hafnium zirconium titanium nitride HfZrTiN3 (space group P3m1, no. 156), ε_biax = +1% in the (0001) plane by SCAN → calculated electronic band gap 0.00 eV
Pb2TiHfO6 (space group P4/mmm) by HSE03 → calculated electronic band gap 2.61 eV
KPCO (space group R3m, no. 160) by hybrid DFT (HSE06) → calculated electronic band gap 4.29 eV
InGaAs2 (space group P3m1), -0.8% biaxial strain in the (0001) plane by PBEsol+D3 → calculated electronic band gap 0.00 eV [measured: Ga0.5In0.5As (alloy): band gap 0.8 eV (polycrystal, 100 K, direct, n = 5e16 to 2.5e18 cm-3, photoconductivity)]
barium lithium selenide BaLi2Se2 (space group I4/mmm, no. 139) by GW (G₀W₀@PBE) → calculated electronic band gap 2.99 eV
lithium tin tungsten oxide Li2SnWO6 (space group P4/m, no. 83), at 5 GPa by LAK → calculated electronic band gap 3.20 eV
scandium indium nitride Sc4InN5 (space group Immm, no. 71) by PBE0 → calculated electronic band gap 2.34 eV
molybdenum indium telluride Mo3InTe3 (space group P63/m, no. 176), ε_biax = -1.5% in the (0001) plane by DFT (r2SCAN) → calculated electronic band gap 0.00 eV [measured: unstrained Mo3InTe3 (P63/m): band gap 0 eV (a metal, no gap)]
B2 KBr by GW (G₀W₀@LDA) → calculated electronic band gap 6.30 eV [measured: KBr (NaCl structure, Fm-3m): band gap 7.5 eV (approximate value)]
tetragonal TiPbO3, ε_biax = +2.4% in the (001) plane by hybrid DFT (HSE06) → calculated electronic band gap 2.84 eV
tin tungsten oxide SnWO5 (space group Pm, no. 6) by GW (G₀W₀@PBE) → calculated electronic band gap 1.82 eV
GeSi2 (space group P3m1, no. 156), -3% axial strain in the [0001] direction by WC → calculated electronic band gap 0.17 eV
SiC (space group R-3m, no. 166) by DFT (r2SCAN) → calculated electronic band gap 0.70 eV [measured: SiC (4H, P63mc): band gap 3.26 eV (indirect)]
SiSe2 (space group P-3m1) by GW (G₀W₀@PBE) → calculated electronic band gap 1.01 eV [measured: SiSe2 (phase not stated): band gap 2.4 eV]
magnesium zinc oxide MgZnO2 (space group R-3m, no. 166) by DFT (LDA) → calculated electronic band gap 2.84 eV [measured: MgZnO2 (alloy, P63mc): band gap 4.5 eV (film)]
cadmium tin nitride CdSnN2 (space group P3m1, no. 156), at 3 GPa by DFT-PBE → calculated electronic band gap 0.00 eV
Ba2PbTiO6 (space group P4mm) by DFT (r2SCAN) → calculated electronic band gap 1.44 eV
Pb2SSe (space group P4/mmm, no. 123) by r²SCAN+rVV10 → calculated electronic band gap 0.26 eV [measured: PbS0.5Se0.5 (alloy, Fm-3m): band gap 0.33 eV (300 K)]
TiSiO4 (space group Cmmm, no. 65), +3% axial strain in the [001] direction by DFT (r2SCAN) → calculated electronic band gap 1.61 eV
InGaN2 (space group Pmc21), +1.5% uniaxial strain along [010] by DFT-PBEsol → calculated electronic band gap 0.42 eV [measured: In0.5Ga0.5N (alloy, wurtzite, P63mc): band gap 1.75 eV (film, 295 K, optical absorption)]
PbGe3Se4 (space group Pm, no. 6) by rev-vdW-DF2 → calculated electronic band gap 0.63 eV
indium gallium aluminum sulfide InGaAl2S6 (space group R3, no. 146) by PBE+D3(BJ) → calculated electronic band gap 1.16 eV
CdPtSeTe (space group P4/mmm, no. 123) by DFT (LDA) → calculated electronic band gap 0.00 eV
SnGePb12 (space group R3m) by DFT (r2SCAN) → calculated electronic band gap 0.00 eV